{"compound": "orthorhombic NiSi3", "space_group": "Cmcm", "method": "DFT (r2SCAN)", "average volume per atom [Å3/atom]": 16.7}
{"compound": "orthorhombic Cu2Mo2O5", "space_group": "Pmma", "method": "DFT (r2SCAN)", "average volume per atom [Å3/atom]": 12.7}
{"compound": "TbMo2Fe10", "space_group": "Immm", "method": "DFT (PBEsol)", "average volume per atom [Å3/atom]": 12.6}
{"compound": "tetragonal KCoO2", "space_group": "P4/nmm", "experiment": "volume = 14.36 Å³/atom (diffraction)", "method": "hybrid DFT (HSE06)", "average volume per atom [Å3/atom]": 14.4}
{"compound": "orthorhombic MoMnCo2", "space_group": "Cmcm", "method": "DFT (r2SCAN)", "average volume per atom [Å3/atom]": 12.7}
{"compound": "Ba7Gd3Y3PtTe12", "space_group": "R3", "method": "DFT (r2SCAN)", "average volume per atom [Å3/atom]": 37.9}
{"compound": "triclinic Cu3ZrO4", "space_group": "P-1", "method": "DFT (r2SCAN)", "average volume per atom [Å3/atom]": 11.6}
{"compound": "Al2MoO6", "space_group": "I41/amd", "method": "DFT (r2SCAN)", "average volume per atom [Å3/atom]": 10.9}
{"compound": "monoclinic Cr2Ge3O10", "space_group": "Cm", "method": "r²SCAN+rVV10", "average volume per atom [Å3/atom]": 9.3}
{"compound": "hexagonal iron sesquioxide (Fe2O3)", "space_group": "P-6m2", "experiment": "Fe2O3 (R-3c): volume = 10.09 Å³/atom (diffraction)", "method": "hybrid DFT (HSE06)", "average volume per atom [Å3/atom]": 16.3}
{"compound": "Tl4O(CO3)", "space_group": "Cm", "method": "DFT (r2SCAN)", "average volume per atom [Å3/atom]": 22.0}
{"compound": "orthorhombic In2SnO2", "space_group": "Pbcm", "method": "r²SCAN+rVV10", "average volume per atom [Å3/atom]": 21.5}
{"compound": "hexagonal YCuZn4", "space_group": "P-6m2", "method": "DFT (r2SCAN)", "average volume per atom [Å3/atom]": 16.1}
{"compound": "trigonal Mn3ReO8", "space_group": "P-3m1", "method": "DFT (r2SCAN)", "average volume per atom [Å3/atom]": 10.3}
{"compound": "rhombohedral NbPdS3", "space_group": "R-3", "method": "r²SCAN+rVV10", "average volume per atom [Å3/atom]": 20.6}
{"compound": "InNbF8", "space_group": "P21/c", "method": "r²SCAN+rVV10", "average volume per atom [Å3/atom]": 15.7}
{"compound": "cubic Zr2TiN4", "space_group": "Fd-3m", "method": "DFT (r2SCAN)", "average volume per atom [Å3/atom]": 12.8}
{"compound": "Co2FeRuS5", "space_group": "I-4", "method": "r²SCAN+rVV10", "average volume per atom [Å3/atom]": 15.6}
{"compound": "orthorhombic LaTiSbS6", "space_group": "Pmc2_1", "method": "r²SCAN+rVV10", "average volume per atom [Å3/atom]": 22.3}
{"compound": "triclinic La3As4", "space_group": "P-1", "method": "r²SCAN+rVV10", "average volume per atom [Å3/atom]": 28.5}
{"compound": "monoclinic Fe2RuPdP4", "space_group": "Pm", "method": "r²SCAN+rVV10", "average volume per atom [Å3/atom]": 12.6}
{"compound": "cubic Pt4Ga7", "space_group": "P-43m", "method": "DFT (r2SCAN)", "average volume per atom [Å3/atom]": 18.7}
{"compound": "tetragonal Cr9Ga2Si", "space_group": "P4_2/mmc", "method": "DFT (r2SCAN)", "average volume per atom [Å3/atom]": 12.8}
{"compound": "monoclinic SrTiC", "space_group": "P2_1/m", "method": "DFT (r2SCAN)", "average volume per atom [Å3/atom]": 25.3}